First-principles data

Mo3ReS8 [Pmm2] by PBE+D3(BJ) → lattice constant a 3.133 Å, lattice constant b 12.05 Å, lattice constant c 5.452 Å
Zr2CSn MAX phase [P63/mmc] by DFT-r2SCAN → lattice constant a 3.379 Å, lattice constant c 14.63 Å; vs measured: a = 3.358 Å (powder)
PdNiGe2 [Pmn21] by DFT-PBE → lattice constant a 3.564 Å, lattice constant b 5.616 Å, lattice constant c 6.080 Å, density 8.470 g/cm³, mean distance to the nearest neighbour 2.436 Å, shortest distance between two atoms 2.426 Å
HfTaC₂ [Cm, No. 8], N_C (site 1 of 6), doped with 16.7% nitrogen by DFT-r2SCAN → lattice constant a 16.66 Å, lattice constant b 3.200 Å, lattice constant c 5.567 Å, mean distance from the doped site to its 6 nearest neighbours 2.281 Å, change in volume per atom -0.741 %
Zr2CN [P4/mmm] by DFT-PBEsol → lattice constant a 3.262 Å, lattice constant c 4.606 Å
BiSi₂NbO₈ [I-4m2, No. 119] by DFT-PBEsol → lattice constant a 6.808 Å, lattice constant c 5.975 Å
AgTaS₃ [Cmcm, No. 63] by DFT-PBEsol → lattice constant a 3.334 Å, lattice constant b 13.94 Å, lattice constant c 7.701 Å; vs measured: a = 3.376, b = 14.061, c = 7.749 Å (diffraction, on the paper's own axes)
Ga₂AlN₂P [Cm, No. 8] by DFT-PBE → lattice constant a 17.80 Å, lattice constant b 3.421 Å, lattice constant c 5.982 Å